Calculated properties

indium dibromide [Pnna] by r2SCAN+rVV10 shifted to the HSE06 gap → refractive index at long wavelengths 2.04, electronic permittivity 4.14, refractive index at 589 nm 2.13, birefringence at long wavelengths 0.047, birefringence at 589 nm 0.059, Abbe number 13
Ir2Lu2O7 [Fd-3m] by r²SCAN → log moment slope with log volume 0.03, hydrostatic bulk modulus 225 GPa [experimental value: bulk modulus = 210.4 GPa (pyrochlore, powder, 300 K, high-pressure synchrotron XRD)]
C14H19NO3 [P21] by r2SCAN+rVV10 → distance to the next valence band 0.00 eV
BaPt2Zn9 [I41/amd] by r²SCAN → colour CIELAB (L*) 82, colour CIELAB (a*) 3, colour CIELAB (b*) 4, colour CIELAB (C*) 5
IrMg2 [I4/mmm] by r²SCAN → elastic constant (C11) 179 GPa, elastic constant (C12) 84.9 GPa, elastic constant (C13) 67.4 GPa, elastic constant (C33) 72.7 GPa, elastic constant (C44) 82.3 GPa, elastic constant (C66) 95.7 GPa
Ga4LaSr [P6/mmm] by r²SCAN → permittivity at 633 nm (ε1) 1.3, permittivity at 633 nm (ε2) 16
Ba4Cu3Ag [Pmm2] by r²SCAN → field gradient Vzz (Ag) 7.57 ×10²¹ V/m², field gradient's asymmetry (Ag) 0.38
EuBiP2O8 [I-4m2] by r²SCAN → net magnetic moment 0.5 μB per atom
Mn2CuAl3 [P4/mmm] by r²SCAN → nearest neighbours (Cu–Al) 2.58 Å, nearest neighbours (Mn–Al) 2.64 Å
ZnAu5Cu6 [Immm] by r²SCAN → electrons per atom (filled shells, Cu 3d) 9.8, band centre from the Fermi level (filled shells, Cu 3d) -2.66 eV, electrons per atom (filled shells, Au 5d) 9.8, band centre from the Fermi level (filled shells, Au 5d) -4.97 eV, electrons per atom (filled shells, Zn 3d) 10, band centre from the Fermi level (filled shells, Zn 3d) -7.73 eV
Sn3RuY3 [C2/m] by r²SCAN → nearest neighbours (Ru–Sn) 2.63 Å, nearest neighbours (Sn–Sn) 2.94 Å, nearest neighbours (Y–Sn) 3.06 Å, nearest neighbours (Y–Ru) 3.07 Å
VZnF5 [C2/c] by r2SCAN+U (remark: elastically unstable) → elastic constant (C11) 189 GPa, elastic constant (C12) 30.8 GPa, elastic constant (C13) 68.1 GPa, elastic constant (C22) 165 GPa, elastic constant (C23) 59.9 GPa, elastic constant (C33) 134 GPa